DFT results

When beta-SnS is calculated with HSE06, the a-axis lattice constant is 4.081 angstrom, the b is 11.74 angstrom, the c is 4.085 angstrom, the crystal density is 5.116 g/cm³, the avg. NN distance r$_{NN}$ is 2.560 angstrom and the minimum first-shell coordination distance d$_{min}$ of Sn is 2.560 angstrom. As measured, SnS (orthorhombic, Pnma) has a density of 5.22 g/cm³ (298 K).
We ran PBEsol on Al$_3$InP$_4$S$_{12}$Se$_4$ (#1) (using the Al$_3$GaP$_4$S$_{12}$Se$_4$ cell parameters) and found that its strong optical absorption onset E$_{onset}$ at 10 μm⁻¹ is 2.876 eV, its reflectance at 589 nm is 24.54 %, its n at 589 nm is 2.964, its extinction coefficient at 589 nm is 0.004, its n at 193 nm is 2.022 and its extinction coefficient at 193 nm is 1.853.
When Cu$_2$CdGeSe$_4$ (#1) is calculated with SevenNet-l3i5 (machine-learned potential), the total energy with respect to the I-42m-ordered phase is 10.26 meV per atom.
When Cd$_2$RhAl$_3$ (#166) (at 10 gigapascals) is calculated with r2SCAN+SOC, the density of states N(E) averaged over approximately E$_F$ ± 0.2 eV is 0.259 states/eV per atom.
When MgV$_2$O$_4$ (#141) (at 5 gigapascals) is calculated with BLYP, the maximum local spin moment is 1.536 μB. In the lab, MgV2O4 (I41/amd) at ambient pressure shows an ordered moment of 0.7 μB (for V, neutron diffraction).
When Co$_3$Cu$_5$ (#99) is calculated with SevenNet-l3i5 (machine-learned potential) (remark: without LO-TO splitting), the ω$_{max}$(Γ) is 320 1/cm.
When Rb4AuI2Cl (Imma) is calculated with HSE06, the calculated band gap is 3.95 eV.
We ran r2SCAN on TiNbGe2Si2 (C2) (-0.8% uniaxial strain along [010]) and found that its a-axis lattice constant is 4.902 angstrom, its b is 8.446 angstrom, its c is 4.999 angstrom, its crystal density is 6.295 g/cm³, its avg. NN distance r$_{NN}$ is 2.583 angstrom and its minimum first-shell coordination distance d$_{min}$ of Ti is 2.608 angstrom.
When Ta$_2$Ir$_5$RuGe$_4$ (#139) ((001)-plane biaxial strain: +1.6%) is calculated with r2SCAN (remark: doubtful), the strain energy per atom is 10.33 meV per atom.
We ran r2SCAN on TiPt$_2$Al (#123) ((001)-plane biaxial strain: -1%) and found that its a-axis lattice constant is 2.823 angstrom, its c is 7.359 angstrom, its crystal density is 13.17 g/cm³, its avg. NN distance r$_{NN}$ is 2.670 angstrom, its minimum first-shell coordination distance d$_{min}$ of Al is 2.624 angstrom and its first-shell Al bond distance (max.) is 2.823 angstrom.
When C$_{12}$H$_{12}$N$_2$O$_2$ (#2) (at 3 gigapascals) is calculated with HSE06+D3, the average electron effective mass is 1.86 m₀.
We ran SCAN+rVV10 on LaFeO3 (R-3c) (spins up-up-down-down) and found that its magnetic moment is 0.00 μB per atom. Measurements on LaFeO3 (orthorhombic perovskite, Pnma) find a saturation moment per atom of 0.0088 μB (single crystal, in a saturating field, weak ferromagnetic moment of canted antiferromagnet, bulk).
We ran r2SCAN on Ca$_2$HfGeO$_6$ (#87) and found that its V/N is 11.6 Å^3/atom.
We ran r2SCAN on TaCr2Co5 (Cmmm) and found that its bulk modulus K is 267 GPa.
When La$_2$PdCdSb$_2$O$_2$ (#115) is calculated with r2SCAN, the V/N is 22.1 Å^3/atom.
When PNO$_2$F$_6$ (#12) ((001)-plane biaxial strain: -1%) is calculated with r2SCAN+D3(BJ), the strain energy per atom is 0.890 meV per atom and the average in-plane stress (σ$_{xx}$ + σ$_{yy}$)/2 (tensile > 0) is -0.440 GPa.